Calculated properties

With BEEF-vdW, we obtain for monoclinic In2Al2N3P (Cm) ([001] axis strained uniaxially by +1.5%) (remark: without LO-TO splitting) a top optical phonon of 654 cm⁻¹.
With WC, we obtain for tetragonal CdZn2Ga (P4/mmm) (in the AuZn2Ga lattice) a density of states within about 0.2 eV of the Fermi level of 0.252 states/eV per atom.
Calculations on In5AlP6 (P3m1) (on the lattice of In5AlAs6) with PBEsol (remark: without LO-TO splitting) yield a top optical phonon of 379 cm⁻¹.
Calculations on rhombohedral In4GaP4Sb (R3m) with r2SCAN+D3(BJ) yield an energy of formation of -0.28 eV per atom.
With r²SCAN, we obtain for monoclinic CsRbAu2Cl2F4 (Cm) a mean electronic relative permittivity of 2.549 and a long-wavelength refractive index (mean over directions) of 1.597.
With r²SCAN, we obtain for orthorhombic KAuS (Pnma) an energy of formation of -0.88 eV per atom.
With HSEsol, we obtain for cubic Nb3As (Pm-3n) a calculated band gap of 0.00 eV. Experiment gives Nb3As (Ti3P type, P42/n) a band gap of 0 eV (a metal, no gap).
Calculations on YSc3O8 (Cm) (-0.8% biaxial strain in the (010) plane) with r²SCAN (remark: without LO-TO splitting) yield a top optical phonon of 955 cm⁻¹.
With GAM, we obtain for orthorhombic BaS2 (Immm) (+1.2% (010) biaxial strain) a volume of 32.1 Å³ per atom. As measured, unstrained BaS2 (C2/c) has a volume of 29.04 Å³/atom (diffraction).
With AM05, we obtain for SrVF6 (R-3m) a volume of 12.9 Å³ per atom.
With r²SCAN, we obtain for monoclinic Cu2ZnSiO4 (C2/m) a lowest optical phonon at the zone centre (negative if imaginary) of 115.8 cm⁻¹, a mean electronic relative permittivity of 5.466 and a long-wavelength refractive index (mean over directions) of 2.338.
Calculations on monoclinic In5GaTe4 (C2/m) with PBEsol yield a density of states within about 0.4 eV of the Fermi level of 0.330 states/eV per atom, a shear modulus (Hill average) of 20.43 GPa, a Young's modulus (Hill average) of 51.92 GPa, a highest zone-centre vibration of the computed cell of 124.5 cm⁻¹, an energy of mixing from In3Te2 and Ga3Te2 in the R-3m structure of 4.482 meV/atom and a Poisson's ratio (Hill average) of 0.271.
With PBEsol, we obtain for triclinic Bi4O7 (P-1) (+1% (001) biaxial strain) (remark: doubtful) a mean electronic relative permittivity of 7.157 and a long-wavelength refractive index (mean over directions) of 2.675.
With PET-OMat-S (machine-learned potential), we obtain for cubic Ba2Rh (Fm-3m) a volume of 37.3 Å³ per atom.
With r²SCAN, we obtain for monoclinic Zr3Au6Fe2Co (C2/m) a volume of 16.4 Å³ per atom.
Calculations on orthorhombic Sc4Pd3AuAg4 (Imm2) with HSEsol yield a volume of 17.4 Å³ per atom.
With PBEsol, we obtain for monoclinic CdMgZn3S2Te3 (Cm) (remark: doubtful) a mean electronic relative permittivity of 7.351 and a long-wavelength refractive index (mean over directions) of 2.711.
With PBEsol, we obtain for EuFeCoP2 (I-4m2) a density of states within about 0.2 eV of the Fermi level of 0.768 states/eV per atom, a spin polarisation near the Fermi level of 33.49 % and a largest spin moment on one atom of 6.665 μB.
With TASK, we obtain for trigonal TiSiC2 (P3m1) (at a pressure of 3 GPa) a calculated smallest direct gap of 1.394 eV.
Calculations on BaMgPF (P4/nmm) with r²SCAN yield a shear modulus (Hill average) of 31.56 GPa, a Young's modulus (Hill average) of 78.83 GPa, an elastic constant C11 of 113.3 GPa, an elastic constant C12 of 17.86 GPa and an elastic constant C13 of 35.43 GPa.
Calculations on orthorhombic Sn2Si3 (Imm2) (at a pressure of 3 GPa) with HISS (remark: doubtful) yield a calculated smallest direct gap of 0.306 eV.
With HSE06, we obtain for rhombohedral BeCd5Te6 (R3) a calculated band gap of 1.83 eV.
With r²SCAN, we obtain for chalcopyrite CuAlSe2 (-2% (100) biaxial strain) a static permittivity of 8.8. In the lab, unstrained CuAlSe2 (I-42d) shows a static permittivity of 8.28 (in the basal plane, polarised infrared reflectivity).
With PBEsol, we obtain for rhombohedral Sr3Be3Sb2AsH3 (R3) a volume of 17.5 Å³ per atom.